Calculated properties

[PBE] K2NaCl3 (P-3m1), -2.4% biaxial strain in the (0001) plane: direction-averaged in-plane stress σ_ip (positive for tension) = -0.768 GPa
[PBE] wurtzite CdSe (P63mc), +2.4% biaxial strain in the (0001) plane: electron effective mass m* = 0.05 m_e; vs measured: unstrained CdSe (P63mc): electron mass = 0.13 m_e (at Γ)
[PET-OMat-S (machine-learned potential)] SrBeTiPb2 (#129), +1.5% (001) biaxial strain: ΔE vs. the undeformed cell = 2.900 meV atom⁻¹, direction-averaged in-plane stress σ_ip (positive for tension) = 1.168 GPa
[PBEsol] ScTaPb2Ge2 (C2), +4.5% biaxial strain in the (100) plane: DOS within ~0.2 eV of E_F = 0.491 states/eV per atom
[PBE] InGaSe2, free-standing 2D crystal: unit-cell edge length a = 3.930 Å, b lattice parameter = 6.835 Å, avg. NN distance r_NN = 2.534 Å, geometric thickness (center to center of the outermost atoms) = 5.155 Å
[PBEsol] TiOCl, sheet (remark: doubtful: the cells may be in different spin or electronic states, so their differences needn't come from the stated change): avg. NN distance r_NN = 2.127 Å, geometric thickness (center to center of the outermost atoms) = 4.930 Å, unit-cell edge length a = 3.214 Å, b lattice parameter = 3.981 Å, avg. NN distance at the Ti site (4 neighbors) = 2.027 Å
[r2SCAN] Li2TaPO6 (#146): computed lowest direct band-gap energy E_dir = 3.966 eV
[PBEsol] t-ZrO2, -2.25% uniaxial deformation along [110]: lowest zone-centre optic mode frequency (negative when imaginary) = 127.0 cm^-1, one-third of the trace of the high-frequency dielectric tensor = 5.588, mean long-wavelength refractive index = 2.364; vs measured: ZrO2 (tetragonal, P42/nmc): refractive index = 2.05 (film, visible region, approximate); unstrained ZrO2 (tetragonal, P42/nmc): electronic permittivity = 4.9 (average over directions)
[PBEsol] L21 MnFe2Al (remark: not the ground state; doubtful): DOS within ~0.2 eV of E_F = 0.438 states/eV per atom, spin polarisation in the vicinity of the Fermi level = 82.29 %
[PBEsol] SnWO5 (I4mm) (remark: doubtful: it includes the strain energy of another functional's geometry): formation enthalpy = -1.74 eV per atom
[PET-MAD-S 1.6 (machine-learned potential)] W2Mo2BP (P21), +1.5% uniaxial strain along [100], other dimensions held: ΔE vs. the undeformed cell = 4.602 meV atom⁻¹, uniaxial stress (tension positive) = 6.815 GPa
[PW91] L12 AuCu3 (#221), at a pressure of 16 GPa: volume = 12.5 Å³/atom; vs measured: AuCu3 (Pm-3m) at ambient pressure: volume = 13.08 Å³/atom (diffraction)
[PBE] TaWN2 (P3m1), +2% biaxial strain in the (11-20) plane: computed E_g = 0.00 eV
[WC] C11b WSi2, -1.5% uniaxial deformation along [100]: DOS within ~0.2 eV of E_F = 0.095 states/eV per atom, ΔE vs. the undeformed cell = 3.826 meV atom⁻¹, uniaxial stress (tension positive) = -5.979 GPa
[PBE] La3ScGe3 (#187), at a pressure of 1.5 GPa (remark: doubtful): DOS within ~0.2 eV of E_F = 0.339 states/eV per atom
[HSEsol] YCN (C2/m): computed lowest direct band-gap energy E_dir = 2.197 eV
[r²SCAN+D3(BJ)] B6N5P (#8): DOS within ~0.4 eV of E_F = 0.095 states/eV per atom
[PET-OMat-S (machine-learned potential)] Ca3CS (Pm-3m) (remark: without LO-TO splitting): maximum zone-center phonon frequency (no LO-TO splitting) = 385 cm^-1
[PBEsol] PbAl2ZrO6 (I-42m): volume = 10.3 Å³/atom
[PBE] In3ScAl2N6 (#157), -2.4% uniaxial deformation along [11-20] (remark: doubtful): hole eff. mass (directional harmonic avg.) = 0.503 m_e
[MACE-MPA-0 (machine-learned potential)] YAuAl (#216): lowest zone-centre optic mode frequency (negative when imaginary) = 124.3 cm^-1
[PBE+D3(BJ)] MoReS3Se (P3m1), -3% biaxial strain in the (0001) plane: volume = 16.8 Å³/atom
[PBE+D3(BJ)] LiPSe2 (Cc): volume = 19.7 Å³/atom
[rigid-ion Morse (force field)] ZrGeO4 (#11) (remark: doubtful: it relaxed to a cell whose proportions differ from the given one's by over 8%; without LO-TO splitting): maximum zone-center phonon frequency (no LO-TO splitting) = 981 cm^-1; vs measured: ZrGeO4 (I41/a): highest zone-centre phonon = 802 cm⁻¹ (powder, Raman spectroscopy)